crystal & space group & system & theory & remark & result & experiment \\
\hline
Cu (copper) & - & - & PBEsol & - & average volume per atom 11.2 A^3/atom & volume 11.83 Å³/atom (diffraction) \\
dyscrasite (Ag3Sb) & Pmm2 & +2% uniaxial strain along [001], other dimensions held & optB88-vdW & - & electronic DOS in a window of about ±0.2 eV centered on the Fermi energy 0.322 states/eV per atom; average Fermi velocity 8.673 10⁵ m/s; elastic strain energy 2.328 meV/atom; uniaxial stress σ (positive in tension) 1.518 GPa & - \\
HfTi7Si8 & Pm & -1.5% biaxial strain in the (001) plane & PBEsol & - & cell parameter a 4.931 Å; b-axis length 7.173 Å; c lattice constant 6.612 Å; density ρ 5.242 g/cc; average nearest-neighbour interatomic distance 2.455 Å; shortest Ti–neighbor distance in the first coordination shell 2.516 Å & - \\
L12-ordered PtFe3 & - & - & PW91 & - & electronic DOS in a window of about ±0.2 eV centered on the Fermi energy 1.178 states/eV per atom; average Fermi velocity 3.134 10⁵ m/s; spin polarization near EF -32.04 %; largest atomic spin magnetic moment 2.586 μB & ordered moment 2.7 μB (Cu3Au type, for Fe, 4.2 K, atomically ordered) \\
rutile tin(IV) oxide & P4_2/mnm & +3% biaxial strain in the (001) plane, other dimensions held & PBE+D3 & - & elastic strain energy 21.12 meV/atom; average of the two in-plane principal stresses (tension taken as positive) 8.068 GPa & - \\
In2SeS & P-6m2 & - & PBE+D3(BJ) & - & hole conductivity effective mass (directional harmonic mean) 0.155 m₀ & - \\
Pb2TiSnO6 & P4/mmm & - & PBE & - & average volume per atom 13.3 A^3/atom & - \\
monoclinic Cr3Se4 & - & -2% uniaxial strain along [010] & MS2 & - & average volume per atom 19.4 A^3/atom & - \\
MgCd4Se3Te2 & R3m & - & PBEsol & - & calculated direct band gap 0.292 eV & - \\
delafossite copper indium oxide & R-3m & +2.25% biaxial strain in the (11-20) plane & r2SCAN & - & average volume per atom 14.0 A^3/atom & unstrained CuInO2 (R-3m): volume 13.60 Å³/atom (diffraction) \\
Ru (elemental ruthenium) & Im-3m & - & PBEsol & - & electronic DOS in a window of about ±0.2 eV centered on the Fermi energy 1.949 states/eV per atom; average Fermi velocity 3.747 10⁵ m/s & - \\
CdIn2S4 & Fd-3m & - & PBE & - & hole conductivity effective mass (directional harmonic mean) 1.002 m₀ & hole mass 0.3 m_e \\
HfNbN2 & P-6m2 & - & RPBE & doubtful: it includes the strain energy of another functional's geometry & enthalpy of formation -1.18 eV per atom & - \\
YSc2Al2N5 & R3m & -0.75% biaxial strain in the (10-10) plane & PBE & - & calculated direct band gap 1.108 eV & - \\
NaAg2NbS4 & I-42m & - & LDA & - & hole conductivity effective mass (directional harmonic mean) 0.723 m₀ & - \\
ErScC4 & Pmmm & - & PET-OMat-S (machine-learned potential) & - & average volume per atom 9.9 A^3/atom & - \\